Formula, Space group, Case, Method, Remark, Result, experiment
AlB5As6, Amm2, -, MACE-MPA-0+D3(BJ) (machine-learned potential), doubtful: it relaxed to a cell whose proportions differ from the given one's by over 8%, formation enthalpy 0.51 eV/atom, -
AlIn₄P₅, "R3m, rhombohedral", -2.4% equibiaxial strain in (101̄0), PET-OMat-S (machine-learned potential), -, strain energy Es 11.18 meV atom⁻¹; mean in-plane stress (negative in compression) -3.041 GPa, -
TaSiC2, P3m1, -3.6% uniaxial strain along [0001], PBEsol, -, a-axis lattice constant 3.249 angstrom; length of lattice vector c 10.49 angstrom; crystallographic density Dx 8.070 g cm⁻³; mean nearest-neighbor separation 1.936 angstrom; minimum distance from C to its nearest neighbors 1.841 angstrom; maximum first-shell bond length around carbon 2.116 angstrom, -
magnetite (Fe₃O₄), "Fd3̄m, cubic", -, PBEsol, -, volume 10.1 Å³/atom, volume = 10.56 Å³/atom (diffraction)
SnMgBr₆, -, ultrathin sheet, r²SCAN, -, calculated band gap 2.46 eV, -
Ge₃C, "P4̄m2, tetragonal", -1.2% equibiaxial strain in (110), PBEsol, -, a-axis lattice constant 3.616 angstrom; length of lattice vector c 10.17 angstrom; crystallographic density Dx 5.744 g cm⁻³; mean nearest-neighbor separation 2.180 angstrom; minimum distance from Ge to its nearest neighbors 2.067 angstrom; maximum first-shell bond length around germanium 2.366 angstrom, -
TaZrBa₂O₆, "P4/mmm, tetragonal", -, SevenNet-0 (machine-learned potential), -, formation enthalpy -3.08 eV/atom, -
MnSiN2, Pna21, +4.5% shear strain between [100] and [001], PBE, -, mean nearest-neighbor separation 1.835 angstrom; minimum distance from Mn to its nearest neighbors 2.069 angstrom; maximum first-shell bond length around manganese 2.119 angstrom, -
CsRb3Se6, Cm, -1.5% biaxial strain in the (001) plane, MACE-MPA-0 (machine-learned potential), doubtful: it relaxed to a cell whose proportions differ from the given one's by over 8%, volume 37.0 Å³/atom, -
Al₃Ga₅P₄As₄, "P1, triclinic", cell parameters taken from In₅Al₃P₄As₄, PBEsol, without LO-TO splitting, top zone-centre optical mode 354 cm⁻¹, -
TaNb4N5, R-3m, at 16 GPa, SevenNet-0 (machine-learned potential), -, volume 10.5 Å³/atom, -
PbO, -, ultrathin sheet, PBE, -, CBM depth below vacuum 1.99 eV, -